[revPBE] ordered Ba₀.₅Ca₀.₅F₂ (space group #166), (112̄0) surface, slab thickness = 4.1 Å (remark: doubtful): calculated band gap = 6.62 eV
[HSE06@PBE] double perovskite Ba₂CaMoO₆: calculated band gap = 3.94 eV
[GGA-PBEsol] Al₃FeNi₂ (space group #164): calculated band gap = 0.00 eV
[GGA-PBEsol] B2NP (space group R3m), (11-20) surface, 7.2 Å film (remark: doubtful: the gap is so narrow that the bands may be crossed or inverted): calculated band gap = 0.09 eV
[GGA-PBE] 3R-niobium disulfide, 2D form, number of layers: 3: calculated band gap = 0.00 eV; vs experiment: bulk NbS2 (P63/mmc): band gap = 0 eV (a metal, no gap)
[GGA-PBE] ordered HfGe₀.₅Si₀.₅O₄ (space group #44): calculated band gap = 2.46 eV
[GGA-PBE] RuGe2, (111) film, about 14 Å thick, with Si for the outermost Ge: calculated band gap = 0.00 eV
[r²SCAN] AlN₃Sc₂ (space group #12): calculated band gap = 0.83 eV
[GGA-PBEsol] BeOs2Si (space group Fm-3m): calculated band gap = 0.00 eV
[GGA-PBE] AlBN2, sheet: calculated band gap = 3.35 eV
[HSEsol] SnSi2Ge3N8 (space group Pm): calculated band gap = 3.64 eV
[GGA-PBE] GePd₄Pt₂Si₂ (space group #38): calculated band gap = 0.00 eV